Simulation summary

strontium dialuminate (SrAl4O7) [C2/c], calculated at 600 K
functional: DFT (r2SCAN)
cubic forces at classical thermal displacements percent of harmonic: 20
four phonon percent of heat carrying phonons scattering: 11
tunnelling percent of conductivity: 19

Ba2SrUO6 [P21/c], holes
functional: HSE06+SOC
Seebeck coefficient at 900 K (doping 1e+18 per cm³): 838 μV/K
Seebeck coefficient at 900 K (doping 1e+19 per cm³): 640 μV/K
Seebeck coefficient at 900 K (doping 1e+20 per cm³): 442 μV/K
Seebeck coefficient at 900 K (doping 1e+21 per cm³): 242 μV/K

zinc(II) oxide (ZnO) [P6_3mc]
functional: r²SCAN+SOC
remark: The undoped crystal's own electrons and holes change the coefficient by 10 μV/K or more up to 10¹⁸ per cm³ at 900 K, and the second set's often at heavier doping and lower temperature too. Those values hang on the gap, and on giving electrons and holes the same relaxation time. r2SCAN usually makes a gap too narrow. HSE06 gives these bands a gap of 2.45 eV
undoped Seebeck coefficient (a, 900 K): -512 μV/K
undoped Seebeck coefficient (c, 900 K): -549 μV/K

Na3SbS4 [I-43m]
functional: DFT (r2SCAN)
remark: without LO-TO splitting
top optical phonon: 377 cm-1

NaNpO2(CO3) [Pmn21]
functional: DFT (r2SCAN)
energy of formation: -2.46 eV/atom
measured: formation enthalpy = -1886 kJ/mol (298.15 K, solution calorimetry in 1.00 M HCl)

gallaborane (GaH2(BH4)) [C2/c]
functional: r²SCAN+rVV10
remark: without LO-TO splitting
top optical phonon: 2531 cm-1

benitoite-type BaSi4O9, Si 2p core level, reference: silicon, in space group 227
functional: DFT (r2SCAN)
binding energy from the valence band top: 100.42 eV
binding energy shift: 1.63 eV
initial state part of the shift: -0.75 eV
screening part of the shift: 2.38 eV

Sr3In2Ge3O12 garnet, calculated at 600 K
functional: DFT (r2SCAN)
median free path (heat carriers): 34 nm
median speed (heat carriers): 3.0 km/s
median lifetime (heat carriers): 9.4 ps

AgGeSiP3 [Cm], hole carriers
functional: HSE06+SOC
Seebeck coefficient at 900 K (doping 1e+18 per cm³): -79 μV/K
Seebeck coefficient at 900 K (doping 1e+19 per cm³): 24 μV/K
Seebeck coefficient at 900 K (doping 1e+20 per cm³): 211 μV/K
Seebeck coefficient at 900 K (doping 1e+21 per cm³): 69 μV/K

Ca3CoRhO6 [P-1]
functional: hybrid DFT (HSE06)
electronic permittivity: 5.14
refractive index: 2.27
birefringence: 0.579
reflectance below the gap: 0.151
electronic polarisability: 18.1 Å³ per formula unit

InVO4 [Cmcm]
functional: DFT (r2SCAN)
strongest infrared line: 688 cm-1
strongest infrared line's intensity: 1729 km/mol
total infrared intensity: 5039 km/mol
highest polar longitudinal frequency: 1008 cm-1

Al2CS [P-4m2], electrons
functional: HSE06+SOC
Seebeck coefficient at 900 K (doping 1e+18 per cm³): -468 μV/K
Seebeck coefficient at 900 K (doping 1e+19 per cm³): -274 μV/K
Seebeck coefficient at 900 K (doping 1e+20 per cm³): -108 μV/K

Sc2InSe4 [Cmcm]
functional: DFT (r2SCAN)
mean phonon frequency (Sc): 188 cm-1
mean phonon frequency (In): 71 cm-1
mean phonon frequency (Se): 129 cm-1

MgAl2SiN4 [I-42m], hole carriers
functional: r²SCAN+SOC
Seebeck coefficient at 900 K (doping 1e+18 per cm³): 874 μV/K
Seebeck coefficient at 900 K (doping 1e+19 per cm³): 676 μV/K
Seebeck coefficient at 900 K (doping 1e+20 per cm³): 477 μV/K
Seebeck coefficient at 900 K (doping 1e+21 per cm³): 280 μV/K

Ag2HgGeTeSe3 [Cm], hole carriers
functional: r²SCAN+SOC
remark: The undoped crystal's own electrons and holes change the coefficient by 10 μV/K or more up to 10¹⁹ per cm³ at 300 K, up to 10²⁰ at 600 K and up to 10²⁰ at 900 K, and the second set's often at heavier doping and lower temperature too. Those values, of which some even have their sign reversed, hang on the gap, and on giving electrons and holes the same relaxation time. r2SCAN usually makes a gap too narrow. HSE06 gives these bands a gap of 0.35 eV
Seebeck coefficient at 300 K (doping 1e+18 per cm³): -4 μV/K
Seebeck coefficient at 300 K (doping 1e+19 per cm³): 196 μV/K
Seebeck coefficient at 300 K (doping 1e+20 per cm³): 136 μV/K
Seebeck coefficient at 300 K (doping 1e+21 per cm³): 50 μV/K

Li2SiO3 [Cmc21], electrons
functional: HSE06+SOC
Seebeck coefficient at 600 K (doping 1e+18 per cm³): -508 μV/K
Seebeck coefficient at 600 K (doping 1e+19 per cm³): -312 μV/K
Seebeck coefficient at 600 K (doping 1e+20 per cm³): -135 μV/K